| Formula | Space group | Case | Functional | Remark | Result | lab value |
|---|---|---|---|---|---|---|
| FeCo2B | Pnma | +1% biaxial strain in the (100) plane | TASK | doubtful: the run may have ended in a false, metastable or unconverged electronic or spin state | largest spin moment on one atom 2.857 μB | - |
| HoOF | R-3m, #166 | - | PBEsol+SOC | - | largest spin moment on one atom 3.738 μB; largest orbital moment on one atom, in size 3.516 μB | - |
| C14H16Cu2N8S4 | P-1 | at 0.5 GPa | DFT (LDA) | - | largest spin moment on one atom 0.413 μB | - |
| stannite-type Cu2MnSnS4 | - | - | hybrid DFT (HSE06) | - | largest spin moment on one atom 4.361 μB | ordered moment = 4.28 μB (for Mn, at 2 K, by neutron diffraction, on a single crystal) |
| C6H15Cl3CuN2O | Pna21 | - | r²SCAN+D3(BJ) | - | largest spin moment on one atom 0.635 μB | - |
| Sr2FeTaO6 | P4/mmm, #123 | (001)-plane biaxial strain: +2% | rev-vdW-DF2+U | - | largest spin moment on one atom 4.294 μB | - |
| NaMnPO5 | P-1, #2 | - | DFT (PBEsol) | - | largest spin moment on one atom 2.366 μB | - |
| Np2Se5 | P42/nmc | - | HISS | doubtful: the k-mesh, or the interpolation on it, may be too coarse | largest spin moment on one atom 3.681 μB | - |
| CeCuHf2N4 | Cmcm, #63 | (001)-plane biaxial strain: +2.4% | HISS | - | largest spin moment on one atom 0.930 μB | - |
| VSe | P6_3/mmc, #194 | - | HISS | not the ground state | largest spin moment on one atom 2.753 μB | - |
| BaCu3O4 | Cmmm, #65 | +0.75% [001] uniaxial strain | DFT (LDA) | doubtful | largest spin moment on one atom 0.000 μB | - |
| Fe7Sn7F34 | C2/m, #12 | - | DFT (PBEsol) | not the ground state | largest spin moment on one atom 3.928 μB | - |
| Na2ScTiS4 | P2/m | - | PBEsol+U+SOC | - | largest spin moment on one atom 0.833 μB; largest orbital moment on one atom, in size 0.132 μB | - |
| Li2UO3 | C2/m, #12 | - | DFT (r2SCAN) | - | largest spin moment on one atom 2.008 μB | - |
| Rb2ReCl6 | Fm-3m, #225 | at the lattice parameters of K2ReCl6 | hybrid DFT (HSE06) | - | largest spin moment on one atom 2.610 μB | - |
| MnZn3Te4 | R3m, #160 | uud state | DFT (PBEsol) | - | largest spin moment on one atom 4.127 μB; energy relative to the parallel start -19.49 meV per Mn atom | - |
| V2Re2S3Te5 | P3m1, #156 | at the lattice parameters of Mo2Re2S3Te5 | r²SCAN+rVV10 | doubtful | largest spin moment on one atom 1.103 μB | - |
| InCrFCl2 | P4/mmm | spins parallel | DFT (PBEsol) | - | largest spin moment on one atom 3.628 μB; density of states within about 0.4 eV of the Fermi level 0.171 states/eV per atom; spin polarisation near the Fermi level 98.94 % | - |
| NaCrS2 | P-3m1 | - | DFT (LDA) | - | largest spin moment on one atom 2.956 μB | NaCrS2 (O3-type layered, rhombohedral, R-3m): ordered moment = 3 μB (for Cr, quoted experimental value) |
| Mn2RuC6N6 | P-31m, #162 | - | WC | - | largest spin moment on one atom 4.329 μB | - |
| TiCoCuNi | F-43m, #216 | at the lattice parameters of TiCoCuAl | DFT (PBEsol) | - | largest spin moment on one atom 0.765 μB | - |
| WNi7 | Fm-3m, #225 | +0.8% [111] uniaxial strain | LDA (VWN) | doubtful | largest spin moment on one atom 0.000 μB | - |
| MgFeSn | P4/nmm, #129 | 90° spin spiral | DFT (PBEsol) | - | largest spin moment on one atom 1.987 μB; energy relative to the parallel start 43.15 meV per Fe atom; density of states within about 0.4 eV of the Fermi level 0.800 states/eV per atom | - |
| CuCoRhF6 | P312, #149 | - | rSCAN | - | largest spin moment on one atom 2.667 μB | - |